GLLB-SC gives a 2D sheet of PtSnSe4 a calculated bandgap energy of 1.48 eV.
PBE predicts that NbW2Mo3 in Cmm2 (-1.5% biaxial strain in the (010) plane) has a calculated bandgap energy of 0.00 eV.
When Te (P3221) is measured, the highest zone-centre phonon is 141.1 cm⁻¹ (hexagonal (trigonal) tellurium, Raman). PBE+rVV10L predicts that trigonal tellurium (remark: without LO-TO splitting) has a highest optical phonon frequency at Γ of 126 cm-1.
PBE predicts that fluorite-type nickel disilicide has an elastic constant C44 of 69.30 GPa.
LDA+U gives tetragonal CrCdF4 in No. 140 (remark: doubtful) a hole conductivity effective mass (directional harmonic mean) of 3.590 mₑ.
PBEsol gives Zr3MoN4 in Cmmm a V/N of 11.3 Å^3/atom.
PET-MAD-S 1.6 (machine-learned potential) predicts that rhombohedral B5N3Sb2 in No. 160 has a lowest optical phonon frequency at Γ (imaginary shown as negative) of -33.88 cm-1.
PBE+D3(BJ) gives monoclinic ordered WTiS3.5Se0.5 in No. 8 a V/N of 18.1 Å^3/atom.
PBEsol predicts that orthorhombic Sc2InN3 in No. 63 has a calculated direct band gap of 1.268 eV.
MACE-MPA-0 (machine-learned potential) gives BaPbCu2O4 in Amm2 an enthalpy of formation of -1.31 eV/atom.
When BaSnO3 (Pm-3m) is measured, the volume is 13.87 Å³/atom (diffraction). PBE gives cubic barium stannate a V/N of 14.6 Å^3/atom.
In the lab, GeO2 (amorphous) shows a bulk modulus of 23.9 GPa. SevenNet-l3i5 (machine-learned potential) gives alpha-cristobalite germania in No. 92 a bulk elastic modulus of 19 GPa.